At the PET-OMat-S (machine-learned potential) level, ZrMnCoGe (No. 216) (remark: without LO-TO splitting) shows a highest optical phonon frequency at Γ of 243 cm⁻¹.
At the DFT-r2SCAN level, AlBN₂ (No. 31) ((001)-plane biaxial strain: -1.5%) (remark: without LO-TO splitting) shows a highest optical phonon frequency at Γ of 1038 cm⁻¹.
According to DFT-PBEsol, hexagonal diamond Si (P63/mmc) (+1% biaxial strain in the (11-20) plane) (remark: without LO-TO splitting) has a highest optical phonon frequency at Γ of 498 cm⁻¹. Experiment gives unstrained Si (4-layer polytype, P63/mmc) a highest zone-centre phonon of 516 cm⁻¹ (powder, Raman at room temperature).
According to DFT-r2SCAN, MgBeAsH (P3m1) (on the lattice of MgBePH) (remark: without LO-TO splitting) has a highest optical phonon frequency at Γ of 1607 cm⁻¹.
According to DFT-r2SCAN, CdGa₂O₄ (No. 227) (using the CdIn₂O₄ cell parameters) (remark: without LO-TO splitting) has a highest optical phonon frequency at Γ of 555 cm⁻¹.
According to DFT-r2SCAN, TaNb2SiC4 (P3m1) (at 4.5 GPa) (remark: without LO-TO splitting) has a highest optical phonon frequency at Γ of 745 cm⁻¹.
At the DFT-r2SCAN level, MnP-type WP (Pnma) (remark: without LO-TO splitting) shows a highest optical phonon frequency at Γ of 427 cm⁻¹.
At the DFT-PBEsol level, LiKMoSe₄ (No. 82) (remark: without LO-TO splitting) shows a highest optical phonon frequency at Γ of 348 cm⁻¹.
At the DFT-HSE06 level, Zn₃AgCu₂ (No. 123) (remark: doubtful: it relaxed to a cell whose proportions differ from the given one's by over 8%; without LO-TO splitting) shows a highest optical phonon frequency at Γ of 189 cm⁻¹.
At the DFT-r2SCAN level, ordered Mo₀.₂₅W₀.₇₅O₃ (No. 6) (remark: without LO-TO splitting) shows a highest optical phonon frequency at Γ of 1051 cm⁻¹.
According to PET-OMat-S (machine-learned potential), LaCuZnGa₂ (No. 119) (remark: without LO-TO splitting) has a highest optical phonon frequency at Γ of 206 cm⁻¹.
At the MACE-MPA-0+D3(BJ) (machine-learned potential) level, Be2Zn3Se3Te2 (R3m) (remark: without LO-TO splitting) shows a highest optical phonon frequency at Γ of 527 cm⁻¹.
According to SG4, Pt6AgSb (Fm-3m) (remark: without LO-TO splitting) has a highest optical phonon frequency at Γ of 202 cm⁻¹.
According to DFT-PBEsol, Ba₂PdAuP₂ (No. 187) (remark: without LO-TO splitting) has a highest optical phonon frequency at Γ of 263 cm⁻¹.
According to DFT-PBEsol, GeSi₁₀C (No. 156) (remark: without LO-TO splitting) has a highest optical phonon frequency at Γ of 719 cm⁻¹.
At the DFT-r2SCAN level, PbSi5 (C2/m) (+2.4% biaxial strain in the (001) plane, other dimensions held) (remark: without LO-TO splitting) shows a highest optical phonon frequency at Γ of 479 cm⁻¹.
According to DFT-r2SCAN, SrN6 (Fddd) (at 7.5 GPa) (remark: without LO-TO splitting) has a highest optical phonon frequency at Γ of 2234 cm⁻¹.
At the DFT-PBEsol level, hexagonal InGaO₃ ((112̄0)-plane biaxial strain: +1.6%) (remark: without LO-TO splitting) shows a highest optical phonon frequency at Γ of 621 cm⁻¹.
At the DFT-r2SCAN level, AgTlI₂ (No. 140) (at 1 GPa) (remark: without LO-TO splitting) shows a highest optical phonon frequency at Γ of 133 cm⁻¹.
At the DFT-r2SCAN level, CoAg₅ (No. 65) (remark: not the ground state; without LO-TO splitting) shows a highest optical phonon frequency at Γ of 174 cm⁻¹.
According to DFT-r2SCAN, Al₅N₂P₂Sb (No. 160) (uniaxial [112̄0] strain of +2.25%, laterally clamped) (remark: without LO-TO splitting) has a highest optical phonon frequency at Γ of 724 cm⁻¹.
At the r²SCAN+D4 level, AgAlSiS₄ (No. 82) (remark: without LO-TO splitting) shows a highest optical phonon frequency at Γ of 528 cm⁻¹.
At the DFT-PBEsol level, Hf₂TiSi₆ (No. 21) (remark: without LO-TO splitting) shows a highest optical phonon frequency at Γ of 373 cm⁻¹.
According to DFT-PBEsol, TaIrPdNi (No. 119) (remark: without LO-TO splitting) has a highest optical phonon frequency at Γ of 213 cm⁻¹.